Simulation summary

We ran HSE on Ag₂BaS₄Sn [I222, no. 23] and found that its mean atomic volume is 25.7 Å³ per atom. Experiment gives it a volume of 24.78 Å³/atom (diffraction).

We ran r2SCAN+rVV10 on CuInGeS4 [I-4] and found that its mean atomic volume is 21.9 Å³ per atom.